formula	space group	observed	theory	V/N [Å³ per atom]
triclinic CsSe6Sn2Tl	P1, No. 1	-	HSEsol	32.3
cubic H3HgTi3	Pm-3n, No. 223	-	PBEsol	10.7
rhombohedral N2TiV	R-3m, No. 166	-	r2SCAN	9.3
BaCoF5	P21	-	r2SCAN	13.2
monoclinic BeCl4Hg3Te2	Cc, No. 9	-	r²SCAN+rVV10	27.9
tetragonal CaMn2O8Sr3	P4mm, No. 99	-	r²SCAN+U	12.5
zinc blende cadmium sulphide	-	volume = 24.81 Å³/atom (diffraction)	r2SCAN	25.4
K2PdI3Cl	Amm2	-	r²SCAN+rVV10	36.4